{"compound": "CaBr2", "space_group": "R-3m", "method": "HSE06", "computed direct gap Eg,dir [eV]": 5.835}
{"compound": "Cs2InBiI6", "space_group": "Fm-3m", "system": "+3% biaxial strain in the (111) plane", "method": "TPSSh", "computed direct gap Eg,dir [eV]": 1.197}
{"compound": "double perovskite La2ZnPtO6", "method": "GW (G0W0@PBE)", "computed direct gap Eg,dir [eV]": 3.078}
{"compound": "Li4CdN2", "space_group": "C2/m", "system": "biaxially strained by +2.4% in the (0001) plane", "method": "LDA", "computed direct gap Eg,dir [eV]": 1.546}
{"compound": "scheelite YNbO4", "system": "under 1.5 GPa", "method": "TM", "computed direct gap Eg,dir [eV]": 4.158, "expt.": "YNbO4 (C2/c) at ambient pressure: band gap = 4.1 eV"}
{"compound": "AgCuCl6", "space_group": "R-3", "system": "under 3 GPa", "method": "HSE06", "remark": "doubtful", "computed direct gap Eg,dir [eV]": 0.542}
{"compound": "β-NaFeO2-type MgSiN2", "system": "under 4 GPa", "method": "HSE06", "computed direct gap Eg,dir [eV]": 6.255, "median optical transition energy E_med [eV]": 11.13, "expt.": "MgSiN2 (Pna21): smallest direct gap = 6.35 eV (film, optical transmittance)"}
{"compound": "ordered Hf0.75Zr0.25O2", "space_group": "P-4m2", "system": "biaxially strained by -2% in the (110) plane", "method": "HSE06@PBE", "computed direct gap Eg,dir [eV]": 6.302}
{"compound": "Zr2SiGeO8", "space_group": "Pmma", "method": "DD-r²SCANH", "computed direct gap Eg,dir [eV]": 3.932}
{"compound": "SbNO2F6", "space_group": "Cmmm", "system": "under 2 GPa", "method": "GLLB-SC", "computed direct gap Eg,dir [eV]": 7.405}
{"compound": "NaIn4I5", "space_group": "R-3m", "system": "biaxially strained by +1.2% in the (0001) plane", "method": "PBE0", "computed direct gap Eg,dir [eV]": 2.703}
{"compound": "Sc2VAsO8", "space_group": "Amm2", "method": "GW (G0W0@PBEsol)", "computed direct gap Eg,dir [eV]": 5.710, "median optical transition energy E_med [eV]": 10.29}
{"compound": "BaCa2Sc4O9", "space_group": "R-3m", "method": "HSE06", "computed direct gap Eg,dir [eV]": 3.887}
{"compound": "Cs2PbBr4", "space_group": "C2/m", "method": "PBE0", "computed direct gap Eg,dir [eV]": 4.588}
{"compound": "CdSiN2", "space_group": "I-42d", "method": "r2SCAN", "computed direct gap Eg,dir [eV]": 2.755}
{"compound": "UCd2P2O10", "space_group": "C2/m", "method": "HSE06", "computed direct gap Eg,dir [eV]": 3.664, "hole effective mass (harmonic mean over directions) [m_0]": 1.676}